DFT results

- Ti₃IrSi₄ in No. 6: LDA N(E) within ~0.2 eV of EF 0.545 states/eV per atom
- LaYS₃ in No. 156, +3.6% [0001] uniaxial strain: HSE06 calculated VBM–CBM gap 2.89 eV; vs expt.: unstrained LaYS3 (P21/m): band gap = 2.0 eV (at an unstated temperature)
- CdZrCSe in No. 156: PBE cell volume per atom 23.4 Å^3/atom
- WTiV2Si4 in Pmm2, -1.5% biaxial strain in the (100) plane: WC N(E) within ~0.2 eV of EF 0.469 states/eV per atom
- InGa₄As₅ in No. 119, (110) biaxial strain, ε = -3%: PBEsol energy relative to the unstrained structure 15.33 meV atom⁻¹, mean biaxial stress (tension positive) -3.506 GPa
- TeSe in No. 154, (0001) biaxial strain, ε = -0.8%: PBE+D3(BJ) out-of-plane strain normal to (0001) 0.591 %
- LaRhGe₃ in No. 107: SevenNet-0 (machine-learned potential) cell volume per atom 20.3 Å^3/atom
- WMoSi₂C₄ in No. 156, P3m1 ordering, 30% unlike pairs: SevenNet-l3i5 (machine-learned potential) E_rel (reference: P3m1 ordering, 20% unlike pairs) -1.014 meV atom⁻¹